First-principles data

Crystal & Symmetry & System & Method & Remark & Result & expt. \\
\hline
CsRb2KH4 & Cmmm & - & r²SCAN+D3(BJ)-ATM+SOC & - & formation energy per atom -0.3 eV/atom & - \\
PbS2 & I4/mcm, no. 140 & uniaxially strained by +3.6% along [100], zero transverse strain & PBEsol & - & energy relative to the unstrained structure 7.188 meV atom⁻¹; applied uniaxial stress (σ > 0 for tension) 2.681 GPa & - \\
Rb2NbCl3F & Immm & - & HSE06 & - & volume per atom 26 Å3/atom & - \\
Nb4W5 & P-3m1, no. 164 & - & HSE06 & doubtful & mean density of states in a window of roughly ±0.2 eV centred on E_F 0.500 states/eV per atom & - \\
Cu4NbRh & F-43m, no. 216 & - & r²SCAN-L & - & mean density of states in a window of roughly ±0.2 eV centred on E_F 0.317 states/eV per atom & - \\
BaBi2Na4 & R-3m, no. 166 & - & PBEsol & - & volume per atom 32 Å3/atom & - \\
BGa2InPSb3 & Cm, no. 8 & biaxial ε_∥ = -1%, (010) plane & PET-OMat-S (machine-learned potential) & - & wavenumber of the lowest-lying optical phonon at the Brillouin zone centre (negative if imaginary) 25.63 cm-1 & - \\
BPd2 & I4/mcm, no. 140 & - & PBEsol+DMFT & - & highest long-lived on-site d-electron moment in the paramagnetic (PM) phase 0.015 μB; instantaneous d-shell moment (maximum over sites) 0.811 μB; mass enhancement m*/m 1.041 & - \\
Ag2Rb2S4Th & C2/m, no. 12 & - & PET-OMat-S (machine-learned potential) & - & B_0 33 GPa & - \\
BeO6Zn5 & P31m, no. 157 & - & PBEsol & - & B_0 154 GPa & - \\
ordered W0.5Mo0.5Al & Pm, no. 6 & - & MACE-MPA-0 (machine-learned potential) & - & volume per atom 15 Å3/atom & - \\
B4ScW2 & Immm, no. 71 & - & HSE06 & without LO-TO splitting & top zone-centre optical mode 752 cm-1 & - \\
GeN2Sr & I-42d, no. 122 & - & PBEsol & - & conduction-band effective mass 0.28 mₑ & - \\
GaLaSe2 & P2_1/m, no. 11 & - & HSE12 & - & calculated bandgap 2.1 eV & - \\
CrHf5 & Cmmm, no. 65 & - & HSE12s & - & calculated bandgap 0.0 eV & - \\
BaCu2Mg & R-3m, no. 166 & cell parameters taken from BaMgAu2 & HSE06 & - & mean density of states in a window of roughly ±0.2 eV centred on E_F 0.472 states/eV per atom; Fermi velocity averaged over the Fermi surface 6.713 10⁵ m/s & - \\
hexagonal CdTe & - & uniaxially strained by +1% along [0001] & HSE06 & - & volume per atom 36 Å3/atom & unstrained CdTe (F-43m): volume 34.01 Å³/atom (diffraction) \\
AlFeMn & P4/nmm, no. 129 & - & HSE06 & doubtful & formation energy per atom -0.1 eV/atom & - \\
ordered ZnS0.25Se0.25Te0.5 & I-42m, no. 121 & - & PBEsol & doubtful & direction-averaged optical dielectric constant 8.115; static refractive index n(0) averaged over directions 2.849 & - \\
F6LiRu & P312, no. 149 & - & PBEsol+U & - & volume per atom 12 Å3/atom & - \\
WC-type NTa & - & biaxial ε_∥ = -1.5%, (10-10) plane & r²SCAN+SOC & - & volume per atom 11 Å3/atom & unstrained NTa (P-6m2): volume 10.78 Å³/atom (diffraction) \\
O16Sc7Sr4Y & Pm, no. 6 & pressurized to 2 GPa & r²SCAN+D3(BJ)-ATM & - & direction-averaged optical dielectric constant 4.154; static refractive index n(0) averaged over directions 2.038 & - \\
Au2NbV & P4/mmm, no. 123 & biaxial ε_∥ = -0.75%, (110) plane & PBEsol & - & wavenumber of the lowest-lying optical phonon at the Brillouin zone centre (negative if imaginary) 86.55 cm-1 & - \\
Mg2O7V2 & C2/m, no. 12 & biaxial ε_∥ = -0.5%, (100) plane & PBEsol & - & wavenumber of the lowest-lying optical phonon at the Brillouin zone centre (negative if imaginary) 65.22 cm-1; direction-averaged optical dielectric constant 4.407; static refractive index n(0) averaged over directions 2.099 & - \\